Computed values

compound & symmetry & system & theory & result & measured \\
\hline
VGaF6 & R-3 & +1.5% biaxial strain in the (0001) plane & PBEsol+U+SOC & highest spin magnetic moment among all atomic sites 1.885 μB; largest orbital moment magnitude on any atom 0.047 μB & - \\
Fr$_2$MnI$_6$ & Fm-3m & - & PBEsol+U & highest spin magnetic moment among all atomic sites 4.122 μB & - \\
Cs$_3$CuF$_6$ & P-1 & 4 GPa & HSE06 hybrid DFT & highest spin magnetic moment among all atomic sites 1.302 μB & - \\
MnGa2Se4 & I-4 & - & HSE06 hybrid DFT & highest spin magnetic moment among all atomic sites 4.556 μB & ordered moment 4.8 μB (for Mn, neutron powder diffraction at 4.2 and 3 K) \\
iron dioxide & P4$_2$nm & +1.6% axial strain along [100] at fixed cross-section & PBE0 & highest spin magnetic moment among all atomic sites 1.893 μB & - \\
MoTlOCl$_4$ & C2 & - & rVV10 & highest spin magnetic moment among all atomic sites 0.457 μB & - \\
rhombohedral gadolinium oxyfluoride & - & - & mTASK & highest spin magnetic moment among all atomic sites 6.773 μB & - \\
LiCo$_2$GaO$_4$ & I-42m & - & mBJ & highest spin magnetic moment among all atomic sites 2.722 μB & - \\